First-principles data

DFT-PBE predicts that ZnSnPSb [Pmm2] has a volume per atom of 27.6 Å³/atom.
PW91 gives monoclinic Fe3Pd [C2/m] (remark: not the ground state) an electronic density of states near the Fermi level (within about 0.4 eV) of 1.458 states/eV per atom and a max. atomic spin moment ms of 2.307 μ_B.
GFN1-xTB (tight binding) gives orthorhombic Ge3Si2C [Imm2] (P = 5 GPa) a volume per atom of 18.2 Å³/atom.
LDA (VWN) gives cubic ordered MnHg0.5Cd0.5 [Fm-3m] (under uniaxial strain of +2.4% in the [111] direction) a net magnetization of 0.00 μB/atom.
PET-OMat-S (machine-learned potential) predicts that rhombohedral Co8NbTi3 [R3m] has a formation energy of -0.27 eV/atom.
DFT-PBE predicts that K2ReF4Cl2 [P4/mmm] has a spin polarisation in the vicinity of the Fermi level of -4.99 % and a max. atomic spin moment ms of 2.981 μ_B.
PET-MAD-S 1.6 (machine-learned potential) gives cubic LaB6 (lanthanum hexaboride) [Pm-3m] a polycrystalline P-wave velocity of 7.290 km/s, a transverse wave speed cT in a polycrystalline solid of 4.419 km/s and a Debye temperature from elastic constants of 666.6 K. Experiment gives LaB6 (Pm-3m) a Debye temperature of 710 K (diffraction, x-ray).
DFT-PBE gives orthorhombic ordered Hf0.5Ti0.5Si2 [Amm2] (under uniaxial strain of -1% in the [001] direction) a largest Hf–ligand distance in the first coordination shell of 2.994 Å and an average strain perpendicular to the loading direction of 0.209 %.
DFT (r2SCAN) predicts that zinc-blende CdTe [F-43m] (+1.5% biaxial strain in the (001) plane) has a calculated direct gap Eg,dir of 1.051 eV. When unstrained CdTe (F-43m) is measured, the band gap is 1.45 eV (298 K).
SevenNet-l3i5 (machine-learned potential) predicts that rutile-type tantalum dioxide has a volume per atom of 12.0 Å³/atom. As measured, TaO2 (I41/a) has a volume of 11.31 Å³/atom (diffraction).
DFT-PBEsol gives tetragonal Ga2InAsSb2 [I-4m2] (under uniaxial strain of -0.5% in the [100] direction) a volume per atom of 28.3 Å³/atom.
DFT-PBEsol predicts that CoCuAl2 [P4/mmm] has an electronic density of states near the Fermi level (within about 0.2 eV) of 0.484 states/eV per atom, an average vF of 4.419 10⁵ m/s, a G_Hill of 78.15 GPa, an E_Hill of 201.3 GPa, an elastic modulus C11 of 231.7 GPa and an elastic modulus C12 of 120.6 GPa.
WC gives CoNiGeSi [P4mm] (+3% biaxial strain in the (100) plane) a calculated band gap of 0.00 eV.
MACE-MPA-0 (machine-learned potential) predicts that PtPdSi [F-43m] has an elastic modulus C11 of 72.57 GPa, an elastic modulus C12 of 154.5 GPa and an elastic modulus C44 of -142.3 GPa.
DFT (r2SCAN) gives rhombohedral Hg7Se2Te5 [R3m] a formation energy of -0.19 eV/atom.
MACE-MPA-0 (machine-learned potential) predicts that cubic Al4CdMgO8 [F-43m] has a bulk elastic modulus of 175 GPa.
WC gives tetragonal CoRuSi2 [P4/mmm] (+3% equibiaxial strain in (001)) an electronic density of states near the Fermi level (within about 0.2 eV) of 0.481 states/eV per atom.
DFT-PBE predicts that cubic ZrTiSrPbO6 [F-43m] (remark: doubtful) has a hole eff. mass (directional harmonic avg.) of 1.456 m_e.
DFT-PBEsol predicts that tetragonal LaAlO3 (LAO) [I4/mcm] has a volume per atom of 10.8 Å³/atom. Measurements on LaAlO3 (Pm-3m) find a volume of 11.11 Å³/atom (diffraction).
DFT-PBE gives tetragonal ZrHfGe2O8 [I-4] a formation energy of -2.56 eV/atom.
HSE06@PBE gives a freestanding sheet of Al6TeSe3S2 (at the lattice parameters of Ga6TeSe3S2) (remark: doubtful) an ionisation energy of 6.37 eV.
DFT-PBE gives a freestanding sheet of InSbSeTe2 (biaxial in-plane strain ε = +6%) (remark: doubtful) an electron affinity (EA) of 5.27 eV.
DFT-PBEsol predicts that monoclinic CuYSe2 [P21/c] (-3% equibiaxial strain in (100)) has a largest Se–ligand distance in the first coordination shell of 2.489 Å and an out-of-plane strain ε⊥ for the (100) orientation of 3.100 %.
DFT (LDA) predicts that β-bismuth monoiodide has a volume per atom of 38.4 Å³/atom. Experiment gives it a volume of 39.78 Å³/atom (diffraction).
DFT-PBE gives orthorhombic MgCa2SrSi2 [Pmn21] a formation energy of -0.34 eV/atom.
DFT-PBEsol gives cubic Cu2Ni [Fm-3m] a lowest zone-center optical phonon frequency (negative if imaginary) of 190.8 1/cm.
DFT-PBEsol predicts that tetragonal ZnPtY2 [P4/mmm] has an elastic modulus C13 of 61.85 GPa, an elastic modulus C33 of 117.4 GPa, an elastic modulus C44 of 41.63 GPa, a Poisson's ratio from the Hill-averaged bulk and shear moduli of 0.304, a polycrystalline P-wave velocity of 4.028 km/s and a transverse wave speed cT in a polycrystalline solid of 2.139 km/s.
DFT-PBE predicts that a sheet of Bi2OS2 has an a of 3.965 Å, an average distance from each atom to its closest neighbor of 2.519 Å and a separation of the outermost nuclei along the surface normal of 11.33 Å.
MACE-MPA-0 (machine-learned potential) predicts that Ca2IrO4 [Cmce] has a formation energy of -2.14 eV/atom.
WC gives cubic perovskite lanthanum chromium oxide (remark: not the ground state) a max. atomic spin moment ms of 2.200 μ_B. Experimentally, LaCrO3 (Pnma) has an ordered moment of 2.49 μB (powder, for Cr, neutron diffraction).
DFT-PBEsol gives trigonal Al6Ta3Hf3C10 [P-3m1] (at the lattice parameters of Hf3Zr3Al6C10) an electronic density of states near the Fermi level (within about 0.4 eV) of 0.188 states/eV per atom.
DFT-PBEsol predicts that cubic double perovskite BYNO (uniaxial ε_[111] = -4.5%, ε⊥ = 0) has an electron effective mass m* of 0.60 m_e.